First-principles data

band alignment (HSE06, as a correction to r²SCAN+rVV10) run on zinc-blende magnesium selenide(110) surface in F-43m finished: limiting barrier from GaAs by HSE06 = 0.63 eV, barrier for holes from GaAs by HSE06 at the most stable face = 1.60 eV, barrier for electrons from GaAs by HSE06 at the most stable face = 0.63 eV
r2SCAN run on K2SnSe3 in P21/c, (100) surface finished: surface energy = 0.13 J/m2
r2SCAN run on CeAl2Ge2 in P-3m1 (remark: the magnetic order is undecided) finished: magnetic moment = 0.00 μB/atom
DD-r²SCANH with spin-orbit coupling run on CBTS in P3_121 finished: computed band gap = 1.59 eV [observed: band gap 1.96 eV (powder, 295 K, diffuse reflectance)]
r²SCAN+U run on clinopyroxene CaMnGe2O6(22-1) surface finished: surface energy = 0.95 J/m2
r2SCAN run on Cd15TcO8Te8 in C2 finished: formation energy = -0.72 eV/atom
a hybrid's calculation of manganese's light (HSE06 ΔSCF on r²SCAN+U's structure, scaled to measurement) run on ZnBeSe2 in I-42d finished: energy of Mn²⁺'s emission = 2.089 eV
r2SCAN run on α-Ta2C in P-3m1, (01-12) surface finished: work function = 3.71 eV
r2SCAN run on Ca8Ta11AsO38(001) surface in P2 finished: surface energy = 1.08 J/m2
r2SCAN run on Ag8Pd(BC4N4)7(CN)4 in P1 (remark: the magnetic order is undecided) finished: magnetic moment = 0.01 μB/atom
r²SCAN+U run on Dy2FeAsO7 in Imma (remark: 4f moments left out) finished: magnetic moment = 0.00 μB/atom
HSE06 run on K3Mg2Cl7 in I4/mmm finished: computed least direct gap = 6.59 eV
r²SCAN+rVV10 run on GdSbBr6 in C2 finished: volume = 34.5 Å³/atom
r2SCAN run on Ir2Zn5 in C2/c finished: shear modulus = 48 GPa, Young's modulus = 129 GPa
r²SCAN+rVV10 run on KNa2BN2 in I4/mmm finished: volume = 14.9 Å³/atom
r2SCAN run on sulvanite-type copper tantalum selenide finished: electronic permittivity by r2SCAN = 6.57
r2SCAN run on Hf2Rh3In2 in R-3m, neutral Hf monovacancy, Hf-rich finished: formation energy = 3.34 eV
r²SCAN+rVV10 run on La3InO6 in Cmc2_1 finished: shear modulus = 46 GPa, Young's modulus = 122 GPa
r²SCANh run on Zn8Ga15ZrO32 in R-3m finished: formation energy = -2.07 eV/atom
an optimally tuned hybrid with spin-orbit coupling run on As2Te2S in R-3m finished: computed band gap = 0.67 eV
HSE06, on the structure from r²SCAN, of the electrons alone, at long wavelengths run on K2V3O8 fresnoite finished: refractive index = 1.780, birefringence = 0.223
HSE06 run on ScSbO4 in C2/c finished: computed least direct gap = 4.59 eV, density = 5.70 g/cm³, energy above competing phases = 79 meV/atom
DD-r²SCANH with spin-orbit coupling run on strontium metatantalate in Pnma finished: computed band gap = 5.67 eV [observed: band gap 4.4 eV (orthorhombic)]
r2SCAN run on CaPd4P3 in P4/mmm finished: formation energy = -0.74 eV/atom